Computed values

With DFT-PBEsol, we obtain for nickel(II) aluminate spinel a single-crystal elastic constant C44 of 94.95 GPa, a largest atomic spin magnetic moment of 1.531 μB and a Voigt-Reuss-Hill Poisson ratio ν_VRH of 0.381. With PET-OMAD-S (machine-learned potential), we obtain for LaPt2Ga (P63/mmc) a single-crystal elastic constant C44 of 19.30 GPa, a Voigt-Reuss-Hill Poisson ratio ν_VRH of 0.383, a polycrystalline longitudinal elastic wave velocity vl of 3.362 km/s, a polycrystalline transverse sound velocity of 1.464 km/s and a Debye temperature from elastic constants of 179.9 K. Calculations on NaRhS2 (P-3m1) with HSE12s yield a single-crystal elastic constant C44 of 30.55 GPa, a Voigt-Reuss-Hill Poisson ratio ν_VRH of 0.269, a polycrystalline longitudinal elastic wave velocity vl of 5.475 km/s, a polycrystalline transverse sound velocity of 3.080 km/s and a Debye temperature from elastic constants of 392.2 K. Calculations on Co5Pd2Ni (R3m) with EAM (force field) yield a single-crystal elastic constant C44 of 52.09 GPa and a Voigt-Reuss-Hill Poisson ratio ν_VRH of 0.346. Calculations on La2CSe (R-3m) with DFT-r2SCAN yield a single-crystal elastic constant C44 of 55.26 GPa, a Voigt-Reuss-Hill Poisson ratio ν_VRH of 0.265, a polycrystalline longitudinal elastic wave velocity vl of 4.840 km/s, a polycrystalline transverse sound velocity of 2.737 km/s and a Debye temperature from elastic constants of 310.4 K. Calculations on ScPd7Ge2 (I4/mmm) with SevenNet-l3i5 (machine-learned potential) yield a single-crystal elastic constant C44 of 41.34 GPa, a Voigt-Reuss-Hill Poisson ratio ν_VRH of 0.372, a polycrystalline longitudinal elastic wave velocity vl of 4.384 km/s, a polycrystalline transverse sound velocity of 1.977 km/s and a Debye temperature from elastic constants of 260.0 K. With vdW-DF-cx, we obtain for ferroelectric lithium metaniobate a single-crystal elastic constant C44 of 52.23 GPa, a Voigt-Reuss-Hill Poisson ratio ν_VRH of 0.278, a polycrystalline longitudinal elastic wave velocity vl of 6.534 km/s, a polycrystalline transverse sound velocity of 3.624 km/s and a Debye temperature from elastic constants of 545.5 K. When it is measured, the C44 is 59.5 GPa (trigonal ferroelectric, point group 3m, single crystal, 298 K, impedance spectroscopy resonance), the Poisson's ratio is 0.25, the longitudinal speed of sound is 6.57 km/s (acoustic velocity for backward Brillouin scattering), the transverse speed of sound is 3.57 km/s and the Debye temperature is 572.2 K (298 K, from elastic constants, Hill average from single-crystal elastic constants, ultrasonic pulse). Calculations on Ag3Cu (P4/nmm) with EAM (force field) yield a single-crystal elastic constant C44 of 52.02 GPa, a Voigt-Reuss-Hill Poisson ratio ν_VRH of 0.368, a polycrystalline longitudinal elastic wave velocity vl of 3.943 km/s, a polycrystalline transverse sound velocity of 1.804 km/s and a Debye temperature from elastic constants of 241.5 K.